Calculated properties

formula	symmetry	system	functional	remark	V/N [Å3/atom]	experiment
A15 GeNb3	Pm-3n	+2% biaxial strain in the (110) plane	PET-OMat-S (machine-learned potential)	-	17.6	unstrained GeNb3 (Pm-3n): volume 17.25 Å³/atom (diffraction)
Cu2ZnSnS4	I-4	-	WC	-	19.8	volume 20.02 Å³/atom (293 K, diffraction)
In2Ga3AlP6	Cm	-	PET-OMAD-S (machine-learned potential)	-	20.0	-
AlInGa2O6	Cm	-	GGA-PBE	-	11.5	-
Al5BP6	Cm	-	GGA-PBE	-	19.2	-
MoSSe	P-3m1	+3.6% biaxial strain in the (0001) plane	GFN1-xTB (tight binding)	doubtful: it relaxed to a cell whose proportions differ from the given one's by over 8%	20.3	-
CrSi2-type Ge2Ta	-	+1% uniaxial strain along [0001]	GGA-PBE	-	16.6	unstrained Ge2Ta (P6222): volume 15.79 Å³/atom (diffraction)
AsLa5N4	C2/m	-	PET-MAD-S 1.6 (machine-learned potential)	-	20.1	-